{"formula": "ScSiSe3", "sg": "P-31m", "case": "keeping the ScSiTe3 lattice", "xc": "r²SCAN+D3(BJ)+SOC", "computed direct gap Eg,dir [eV]": 1.651}
{"formula": "KIBr", "sg": "Cm", "xc": "HSE06", "computed direct gap Eg,dir [eV]": 1.903}
{"formula": "C27H22N2O", "sg": "P-1", "case": "at p = 3 GPa", "xc": "DD-r²SCANH", "computed direct gap Eg,dir [eV]": 3.379}
{"formula": "C22F14 (perfluoropentacene)", "sg": "C2/m", "xc": "DD-r²SCANH", "computed direct gap Eg,dir [eV]": 4.269, "expt.": "C22F14 (P21/c): optical gap 1.78 eV (film, spectroscopic ellipsometry)"}
{"formula": "C12H6Te6", "sg": "C2/c", "xc": "r²SCAN+D3(BJ)", "computed direct gap Eg,dir [eV]": 1.096}
{"formula": "La2SeO5", "sg": "Aem2", "xc": "HSE06+D3(BJ)", "computed direct gap Eg,dir [eV]": 5.037}
{"formula": "SrPtH4", "sg": "Immm", "xc": "HISS", "computed direct gap Eg,dir [eV]": 3.319, "harmonic average of the effective mass of holes over crystal directions [m0]": 0.571, "Hill-averaged shear modulus GH [GPa]": 18.93, "polycrystalline Young's modulus (Hill) [GPa]": 49.34, "Hill-averaged Poisson ratio": 0.304, "polycrystalline longitudinal elastic wave velocity vl [km/s]": 3.230}
{"formula": "In2Ga3Al3P8", "sg": "P3m1", "xc": "PBEsol+D3", "computed direct gap Eg,dir [eV]": 1.054}
{"formula": "Sr4PBiS", "sg": "I4mm", "case": "at 1 GPa", "xc": "HSE06", "computed direct gap Eg,dir [eV]": 1.129}
{"formula": "SnSb4Se7", "sg": "P-3m1", "xc": "r²SCANh", "remark": "doubtful", "computed direct gap Eg,dir [eV]": 0.459}
{"formula": "anatase TiO2", "sg": "I41/amd", "case": "-1% uniaxial strain along [100]", "xc": "HSE06", "computed direct gap Eg,dir [eV]": 4.079, "median optical transition energy [eV]": 8.080, "elastic strain energy [meV/atom]": 0.936, "uniaxial stress (tension positive) [GPa]": -2.537, "expt.": "unstrained TiO2 (anatase, I41/amd): smallest direct gap 3.5 eV"}
{"formula": "SO2Cl2", "sg": "Fdd2", "xc": "HSE06+D3", "computed direct gap Eg,dir [eV]": 5.941}
{"formula": "Ag2PbSiO4", "sg": "I-4", "case": "at 12 GPa", "xc": "evGW@r²SCAN", "computed direct gap Eg,dir [eV]": 2.505}
{"formula": "C18H12N6NiS4", "sg": "P-1", "xc": "HISS", "computed direct gap Eg,dir [eV]": 2.433}
{"formula": "perovskite cesium calcium hydride", "sg": "Pm-3m", "xc": "PBEsol+SOC", "computed direct gap Eg,dir [eV]": 2.890}
{"formula": "CsICl6", "sg": "R-3", "case": "(0001) plane strained biaxially by -1.5%", "xc": "PBEsol", "computed direct gap Eg,dir [eV]": 2.404}
{"formula": "Sc4N2Se3", "sg": "C2/m", "xc": "r²SCAN", "computed direct gap Eg,dir [eV]": 1.726}
{"formula": "Ba2HfO4", "sg": "I4/mmm", "case": "(110) plane strained biaxially by -0.5%", "xc": "HSE06@PBE", "computed direct gap Eg,dir [eV]": 5.191}
{"formula": "Ge6SSe4Te", "sg": "Cm", "xc": "MN12-SX", "computed direct gap Eg,dir [eV]": 1.261}
{"formula": "Ga2Al5P7", "sg": "R3m", "case": "+1% [11-20] uniaxial strain", "xc": "HSE06", "computed direct gap Eg,dir [eV]": 2.919, "elastic strain energy [meV/atom]": 0.809, "uniaxial stress (tension positive) [GPa]": 1.411}
{"formula": "Cd4Te2SSe", "sg": "Cm", "xc": "HSE06", "computed direct gap Eg,dir [eV]": 1.381, "harmonic average of the effective mass of holes over crystal directions [m0]": 0.359}
{"formula": "C6H9N3S2", "sg": "P21", "case": "-3% biaxial strain in the (001) plane", "xc": "optB88-vdW", "computed direct gap Eg,dir [eV]": 1.682}
{"formula": "Rb2CsNbO4", "sg": "I-42m", "xc": "GW (G0W0@HSE06)", "computed direct gap Eg,dir [eV]": 5.653}
{"formula": "C9H5N", "sg": "P-1", "case": "at p = 1.5 GPa", "xc": "HSE06+D3(BJ)", "computed direct gap Eg,dir [eV]": 3.917}
{"formula": "SnPb4SeTe4", "sg": "I4/mmm", "xc": "HSE06", "computed direct gap Eg,dir [eV]": 0.794}
{"formula": "Ti2RuNiBi2", "sg": "I-42d", "xc": "optB88-vdW", "computed direct gap Eg,dir [eV]": 0.564}
{"formula": "RbSeO4", "sg": "P-1", "xc": "HSE06", "computed direct gap Eg,dir [eV]": 5.441}
{"formula": "AlGa2NAs2", "sg": "Imm2", "xc": "HSE06", "computed direct gap Eg,dir [eV]": 0.364}
{"formula": "scheelite SrWO4", "sg": "I41/a", "xc": "evGW0@PBEsol", "computed direct gap Eg,dir [eV]": 7.092}
{"formula": "Pb3ZrTi2O9", "sg": "P4/mmm", "case": "at p = 1.5 GPa", "xc": "PBEsol", "computed direct gap Eg,dir [eV]": 1.611}
{"formula": "C18H14N2O2S2", "sg": "P21/c", "xc": "r²SCAN+D3(BJ)", "computed direct gap Eg,dir [eV]": 2.131, "expt.": "optical gap 2.46 eV (diffuse reflectance)"}
{"formula": "SnTeS4", "sg": "P2/m", "xc": "evGW@r²SCAN", "computed direct gap Eg,dir [eV]": 1.897}